DFT results

QSGW predicts that cotunnite (PbCl2) (r2SCAN+rVV10 optimized structure) has a calculated minimum direct band gap of 6.59 eV. Experiment gives it a band gap of 4.88 eV (orthorhombic, 298 K). PBE0 predicts that dolomite CaMg(CO3)2 has a K0 of 95 GPa. In the lab, CaMg(CO3)2 (R-3) shows a bulk modulus of 94.9 GPa (dolomite, ordered, single crystal, ultrasonic).